CdPbSTe in Pmm2, No. 25 by r2SCAN meta-GGA -> formation enthalpy -0.52 eV atom⁻¹
ZrHf2SSe5 in P3m1, No. 156 by DSH -> calculated band gap Eg 1.20 eV
IBrCl2 in Cm by DFT-LDA -> maximum phonon frequency at Γ (simulation cell) 297.5 cm⁻¹
CdZn3Se2STe in Cm, No. 8 by DFT (PBEsol) -> isotropic shear modulus μ (Hill approximation) 22.79 GPa, polycrystalline Young's modulus (Hill) 60.31 GPa, maximum phonon frequency at Γ (simulation cell) 279.5 cm⁻¹, energy relative to the composition-weighted average of CdZn3S3Te and CdZn3Se3Te in their Cm forms 2.392 meV atom⁻¹, ν_VRH 0.323, isotropic aggregate VP 4.032 km s⁻¹
Ag2MnPbTe4 in I-42m, No. 121 by DFT (PBEsol) (remark: without LO-TO splitting) -> highest-frequency Γ mode without LO–TO splitting 230 cm⁻¹
InB2P2Sb in P3m1 by DFT (PBEsol) (remark: without LO-TO splitting) -> highest-frequency Γ mode without LO–TO splitting 698 cm⁻¹
Zr3CoAu5Al3 in Imm2, No. 44 by EAM (force field) (remark: doubtful: it relaxed to a cell whose proportions differ from the given one's by over 8%) -> lowest zone-center optical phonon frequency (negative if imaginary) 32.46 cm⁻¹
Ca2Co4B4ON in Cmmm, No. 65, uniaxial strain ε = -1.2% along [100] by PBEsol+DMFT -> largest long-lived d-shell local moment in the paramagnetic state 0.171 μ_B, largest instantaneous d-shell magnetic moment 1.407 μ_B, QP mass enhancement 1.445
MgTi2O4 in Fd-3m, No. 227 by HSE06 hybrid DFT -> lowest zone-center optical phonon frequency (negative if imaginary) -69.63 cm⁻¹
Mg5Ni in P4/mmm by TPSS -> D(E) averaged from about 0.2 eV below to about 0.2 eV above EF 0.427 states/eV per atom
ScInS2 in P63/mmc, No. 194 by DFT (PBEsol) (remark: without LO-TO splitting) -> highest-frequency Γ mode without LO–TO splitting 360 cm⁻¹
RhNiP in P4/nmm by DFT (PBEsol) -> ρλ along the c-axis 36.71 10⁻¹⁶ Ω m²
Cu2Ga2STe3 in C2, +5.4% shear strain between [100] and [010] by r2SCAN meta-GGA -> lowest zone-center optical phonon frequency (negative if imaginary) 63.17 cm⁻¹
SrMg2H6 in P4/mmm, No. 123 by HSE06 hybrid DFT -> volume 12.7 Å³ per atom
Ga2AsP in P-4m2, No. 115, 4/4 SL by DFT (PBEsol) -> volume 21.3 Å³ per atom
Nb5Ir in Cmmm, No. 65 by PET-OMat-S (machine-learned potential) (remark: without LO-TO splitting) -> highest-frequency Γ mode without LO–TO splitting 240 cm⁻¹
Sr2Li2SiGe in P4mm, No. 99 by DFT-LDA -> lowest zone-center optical phonon frequency (negative if imaginary) 96.28 cm⁻¹
TiPtPd2 in P4/mmm, No. 123 by vdW-DF2 -> lowest zone-center optical phonon frequency (negative if imaginary) 91.88 cm⁻¹
Nb2Ni in I4/mcm, No. 140 by optB88-vdW -> volume 15.7 Å³ per atom
CaZn2As2 in P-3m1, No. 164, -3% biaxial strain parallel to (0001) by PET-OMAD-S (machine-learned potential) -> volume 19.5 Å³ per atom [measured: unstrained CaZn2As2 (P-3m1): volume = 21.03 Å³/atom (diffraction)]
SrPbCu2O2S2 in P3m1, No. 156 by DFT-LDA (remark: doubtful: it includes the strain energy of another functional's geometry) -> formation enthalpy -1.16 eV atom⁻¹
open-framework silicon (Si24) in Cmcm, No. 63, +1% biaxial strain parallel to (010) by HSE06 hybrid DFT -> lowest zone-center optical phonon frequency (negative if imaginary) 63.74 cm⁻¹
TiNbMoPt in F-43m by PBEsol+SOC -> D(E) averaged from about 0.2 eV below to about 0.2 eV above EF 0.968 states/eV per atom
ZrSn2S3Se3 in P3m1, No. 156, +1% biaxial strain parallel to (0001) by PET-OMat-S+D3(BJ) (machine-learned potential) -> strain energy 1.946 meV atom⁻¹, mean in-plane normal stress in the tension-positive convention 1.259 GPa